DFT results

nickel indium aluminum telluride Ni12In2AlTe2 in I4mm, No. 107 by PBEsol (remark: the magnetic order is undecided) -> maximum atomic magnetic moment μ_max 0.34 μ_B, Js 0.06 T, modulus of the electron spin polarization P(EF) 28 %, ferromagnetic stabilization energy relative to the lowest competing magnetic order 0.0 meV per magnetic atom
Ti2Ge3N in P63/mmc by PBEsol -> calculated Eg 0.0 eV
niobium molybdenum sulfide NbMo6S8 in P-1, No. 2 by r2SCAN -> average volume per atom 19 Å³ per atom
intermetallic Pt4AgAu in C2/m, No. 12 by r2SCAN -> average volume per atom 16 Å³ per atom
TeSe in P1, No. 1 by r2SCAN+rVV10 -> theoretical density 5.69 g/cc, E_hull (compound itself excluded from the hull) 2 meV/atom, cohesive energy 2.62 eV/atom
titanium oxide Ti3O5 in C2/m, No. 12 by r2SCAN -> average volume per atom 11 Å³ per atom; vs measured: volume = 10.93 Å³/atom (diffraction)
CsAsSe2 in C2/c, No. 15 by HSE06 -> calculated Eg 2.6 eV
copper cadmium germanide Cu3Cd2Ge in P4_132, No. 213 by r2SCAN -> theoretical density 8.93 g/cc, E_hull (compound itself excluded from the hull) 22 meV/atom, cohesive energy 2.94 eV/atom, DOS at the Fermi level 0.23 per eV per atom
Ge3SiO8 in P2_1/c, No. 14 by HSEsol -> calculated Eg 4.8 eV
hafnium beryllium carbide HfBe2C2 in P-3m1, No. 164, (01-11) face by r2SCAN -> E_surf 1.6 J m⁻²
strontium palladium selenide Sr2PdSe in I4_1/amd, No. 141 by r2SCAN -> average volume per atom 30 Å³ per atom
lithium hafnium telluride Li2Hf3Te7 in R3, No. 146, copper interstitial (Cu_i) by r2SCAN+rVV10 -> ΔV on adding one Cu atom -8.1 Å^3, Cu-induced change in net cell magnetic moment (one atom added) 0.00 μ_B
ScNiBN in P4/nmm, No. 129 by r2SCAN -> formation energy per atom -1.2 eV/atom
Han purple (BaCuSi2O6) in I4/mmm, No. 139 by r2SCAN -> average volume per atom 14 Å³ per atom; vs measured: BaCuSi2O6 (I41/acd): volume = 13.86 Å³/atom (diffraction)
hafnium titanium oxide Hf2TiO6 in Pbcn, No. 60 by HSE06 -> calculated smallest valence-to-conduction band separation at the same k-point 5.15 eV, calculated fundamental gap including spin–orbit effects 5.12 eV
zirconium tantalum carbide Zr2TaC2 in C2/c, No. 15, (131) face by r2SCAN -> work function Φ 3.7 eV
VO(AsO4) in Pnma, No. 62, fluorine at the oxygen position (F_O) by the study of a defect in HSE06 (on r2SCAN's structures) -> HSE06 donor transition level of the dopant below the conduction-band minimum 2.01 eV, HSE06 trap depth of the deepest defect level, relative to the nearest band edge 1.57 eV
GdHS in P-6m2, No. 187 by r2SCAN -> theoretical density 6.71 g/cc, E_hull (compound itself excluded from the hull) -86 meV/atom, cohesive energy 4.84 eV/atom
BSe in C2/m, No. 12, hydrogen interstitial (H_i) by r2SCAN+rVV10, against HSE06's band edges (remark: relaxed again to an a axis 12% shorter than its try's) -> depth of the donor charge transition level from the CBM 1.61 eV, acceptor ionization energy ΔEA from the valence band edge 1.39 eV, deepest defect level measured from the nearest band edge 1.39 eV, formation energy of interstitial H⁺ with the Fermi level at the valence band maximum 0.99 eV
KAgMgSnO4 in P2_1/m, No. 11 by r2SCAN -> average volume per atom 13 Å³ per atom
intermetallic Li3Sr2Bi in R-3m, No. 166, (11-26) face by r2SCAN+rVV10 -> E_surf 0.5 J m⁻²
AgZn2BSe4 in I-42m, No. 121 by r2SCAN -> net magnetic moment μ 0.0 μB per atom
lead lutetium oxide PbLuO2 in R-3m, No. 166 by r2SCAN -> formation energy per atom -2.6 eV/atom
hafnium gallium aluminum antimonide HfGa23Al8Sb32 in Imm2, No. 44 by r2SCAN+rVV10 -> calculated Eg 0.0 eV
copper magnesium hafnium telluride Cu2MgHfTe4 in P-42m, No. 111 by r2SCAN+rVV10 -> modulus of rigidity (G) 17 GPa, Young's modulus E 43 GPa
Mg3Te2I2 in P-3m1, No. 164, hydrogen interstitial (H_i) by r2SCAN+rVV10, against HSE06's band edges -> depth of the donor charge transition level from the CBM 1.08 eV, deepest defect level measured from the nearest band edge 1.08 eV, formation energy of interstitial H⁺ with the Fermi level at the valence band maximum 1.01 eV
intermetallic Ni5PdBe4Zn3 in I4mm, No. 107 by r2SCAN -> formation energy per atom -0.4 eV/atom
AlMo3Si2ON8H3 in Cm, No. 8 by the RPA on parting layers (on PBEsol's orbitals, with r2SCAN+D4's spacing and relaxation) -> E_exf (RPA) 49.1 meV/Å²
sodium nickel molybdenum oxide Na2Ni2Mo3O12 in C2/c, No. 15 by r2SCAN+U -> maximum atomic magnetic moment μ_max 1.70 μ_B, Js 0.00 T, ferromagnetic stabilization energy relative to the lowest competing magnetic order -3 meV per magnetic atom
tin germanide SnGe8 in P-3, No. 147, (10-10) face by r2SCAN+rVV10 -> work function Φ 4.8 eV
Ni3IrGe4 in Pm, (011) surface, sites: 1 by RPA, on RPBE's structures -> hydrogen adsorption energy in the random phase approximation -0.20 eV
BaCu10MnSb4S13 in Fmm2, No. 42 by HSE06 -> calculated Eg 1.6 eV